Computed values

Crystal	Space group	Case	measured	Method	Remark	Result
WNbMo2	P2/m	-	-	PBEsol	-	density of states N(E) averaged over approximately E_F ± 0.2 eV 0.453 states/eV per atom; Fermi-surface average of v_F 7.350 10⁵ m/s
In2AlAs3	P3m1, #156	-	-	PBEsol	-	atomic volume 26.4 A^3/atom
CsRbPb2I6	P4/mmm, #123	pressurized to 1.5 GPa	-	PBEsol	-	relative volume variation -7.010 %
rhombohedral SbI3	-	+2% biaxial strain parallel to (0001)	-	PBE+D3(BJ)	-	lattice strain perpendicular to the (0001) planes -1.239 %
MnOsAl4	P4/mmm, #123	-	-	PBE	-	formation energy from the elements -0.30 eV/atom
Ga2Al3As4Sb	R3m, #160	-	-	SevenNet-0 (machine-learned potential)	-	atomic volume 24.7 A^3/atom
VFeSb	F-43m, #216	fixed NbFeSb cell	-	MS2	doubtful: the cells may be in different spin or electronic states, so their differences needn't come from the stated change	directionally averaged hole effective mass (harmonic mean) 0.668 m0
RbLiGe2Cl6	P4/mmm, #123	pressurized to 3 GPa	-	HSE06	-	computed lowest direct bandgap 0.736 eV
Na4NiPdAs4	C2/m, #12	-	-	PET-OMat-S (machine-learned potential)	-	polycrystalline shear modulus in the Voigt-Reuss-Hill approximation 14.12 GPa; VRH-averaged elastic modulus E 36.29 GPa; ν_H 0.285; isotropic aggregate V_P 3.364 km/s; aggregate shear-wave velocity V_S 1.843 km/s; elastic Debye temperature θ_D 217.5 K
Ba2ZrTiO6	P4/mmm	-2.4% biaxial strain in the (100) plane	unstrained Ba2ZrTiO6 (alloy, Pm-3m): band gap = 3.3 eV (diffuse reflectance)	PBE+U	-	computed band-gap energy 2.58 eV
TiMo2NiSi4	Pm, #6	-3% [100] uniaxial strain	-	LDA (VWN)	-	density of states N(E) averaged over approximately E_F ± 0.2 eV 0.479 states/eV per atom
Ga5AlP6	P3m1, #156	+0.5% [1-100] uniaxial strain	-	LDA	-	m_e* 0.16 m0
LaYAl2O6	R32, #155	-0.75% biaxial strain parallel to (10-10)	-	PBE	-	atomic volume 10.7 A^3/atom
Sb2OS2	-	isolated sheet, +4.8% in-plane uniaxial strain perpendicular to the shortest lattice vector	-	MACE-MPA-0 (machine-learned potential)	-	E(ε) − E(0) 5.969 meV atom⁻¹; uniaxial membrane stress (negative in compression) 0.894 N/m
ordered PbSe0.5Te0.5	P4/mmm, #123	pressurized to 1.5 GPa	-	r2SCAN	-	B_0 53 GPa
LiGaS2	R-3m	-	-	PBEsol	doubtful	lowest zone-centre optic mode frequency (negative when imaginary) 145.8 cm-1
ZrTiS3Se	P3m1, #156	-	-	r2SCAN+D3(BJ)	-	a-axis length 3.581 angstrom; unit-cell edge length c 11.70 angstrom; crystallographic density D_x 4.017 g/cm^3; mean distance to the closest neighbouring atom 2.513 angstrom; shortest bond length from Zr to its first coordination sphere 2.544 angstrom; longest center-to-vertex distance in the Zr coordination polyhedron 2.544 angstrom
Ag3CuAl8	C222	+1.6% biaxial strain in the (001) plane, other dimensions held	-	r2SCAN	doubtful	density of states N(E) averaged over approximately E_F ± 0.4 eV 0.307 states/eV per atom; E(ε) − E(0) 5.615 meV atom⁻¹
Hg4SSe3	P3m1	-	-	PET-MAD-S 1.6 (machine-learned potential)	-	lowest zone-centre optic mode frequency (negative when imaginary) 21.57 cm-1
Sr2ZrRuO6	P4/mbm, #127	-	-	SevenNet-0 (machine-learned potential)	-	atomic volume 13.5 A^3/atom
Heusler TaCo2Sn	-	-	-	PBEsol	-	crystallographic density D_x 12.35 g/cm^3; mean distance to the closest neighbouring atom 2.632 angstrom; a-axis length 6.078 angstrom; mean bond length between the Ta site and its 8 nearest neighbours 2.632 angstrom
GeSi2N4	P21/m, #11	+0.5% [001] uniaxial strain	-	PBE	-	atomic volume 11.3 A^3/atom
CdS	P63mc	on the lattice of CdSe	unstrained CdS (wurtzite, P63mc): band gap = 2.42 eV (at Γ)	HSE06@PBE	-	computed lowest direct bandgap 1.755 eV
TiSi3O8	Pmm2, #25	-	-	r2SCAN	doubtful: it includes the strain energy of another functional's geometry	formation energy from the elements -2.90 eV/atom
ZnV2O6	C2, #5	+1.5% biaxial strain parallel to (001)	-	PBEsol	doubtful	a-axis length 10.04 angstrom; crystallographic density D_x 3.569 g/cm^3; longest center-to-vertex distance in the Zn coordination polyhedron 1.940 angstrom; lattice strain perpendicular to the (001) planes -0.623 %
Sc2GaAlO6	R3, #146	-	-	LDA	-	crystallographic density D_x 4.651 g/cm^3; mean distance to the closest neighbouring atom 1.941 angstrom; a-axis length 5.066 angstrom; unit-cell edge length c 13.62 angstrom; mean bond length between the Ga site and its 6 nearest neighbours 2.017 angstrom
Cd3Zn2S3Se2	Cm, #8	-	-	PET-OMAD-S (machine-learned potential)	-	lowest zone-centre optic mode frequency (negative when imaginary) 41.85 cm-1
In2Ga2N3As	Pmm2, #25	+1.5% biaxial strain parallel to (100)	-	PBEsol	-	atomic volume 16.0 A^3/atom
IrCoAl2	P4/mmm	+2.4% uniaxial strain along [100], other dimensions held	-	PBE	-	density of states N(E) averaged over approximately E_F ± 0.2 eV 0.277 states/eV per atom; Fermi-surface average of v_F 4.554 10⁵ m/s; spin polarization ratio near the Fermi energy 24.76 %; maximum local spin moment 0.335 Bohr magnetons
Li2CuSb	Fm-3m, #225	-	-	vdW-DF-cx	-	lowest zone-centre optic mode frequency (negative when imaginary) 61.31 cm-1
Ca5Ge3H	I4/mcm, #140	-	-	revPBE	doubtful	density of states N(E) averaged over approximately E_F ± 0.4 eV 0.427 states/eV per atom
Co6AgNi	P-6m2, #187	-	-	r2SCAN	-	atomic volume 11.5 A^3/atom